Simulation summary

MACE-MPA-0 (machine-learned potential) predicts that TlTaO4 (space group #36) (+0.8% biaxial strain in the (001) plane) has a V/N of 14.7 Å3/atom.
MACE-MPA-0 (machine-learned potential) predicts that chalcopyrite CuInSe2 (+1.5% uniaxial strain along [110]) has a V/N of 25.6 Å3/atom. When unstrained CuInSe2 (I-42d) is measured, the volume is 24.29 Å³/atom (diffraction).
PBE gives zinc-blende GaSb a V/N of 30.0 Å3/atom.
PBEsol gives a 2D sheet of SnO an electron affinity of 3.01 eV.
HSEsol predicts that CsInMoWO8 (space group #156) has a theoretical smallest direct gap of 5.693 eV.
PBEsol gives Fe2Co3Pt (space group #65) (-1% uniaxial strain along [001]) a magnetic moment of 1.85 Bohr magnetons per atom.
LDA predicts that InGa3O6 (space group Cm) (at 6 GPa) has a theoretical energy gap of 1.98 eV. Experiment gives (In0.25Ga0.75)2O3 (alloy) a band gap of 4.55 eV (film).
PBE gives a 2D sheet of SnS (remark: without LO-TO splitting) a top zone-centre optical mode of 239 cm⁻¹.
rigid-ion Morse (force field) gives Li8ZrO6 (space group R-3) (+1.8% shear strain between [11-20] and [1-100]) a strain energy per atom of 0.396 meV/atom and a shear stress component of 0.770 GPa.
PBEsol+D3(BJ)-ATM gives ordered Zr0.5Ti0.5O2 (space group #119) a CBM effective mass of 0.71 m_0.
HSE06 predicts that a sheet of GeCrTe3 has a largest on-site spin moment of 3.442 Bohr magnetons.
PET-OMat-S (machine-learned potential) gives ordered Ga0.5Al0.5Bi (space group #156) (-1.5% uniaxial strain along [0001]) a V/N of 33.5 Å3/atom.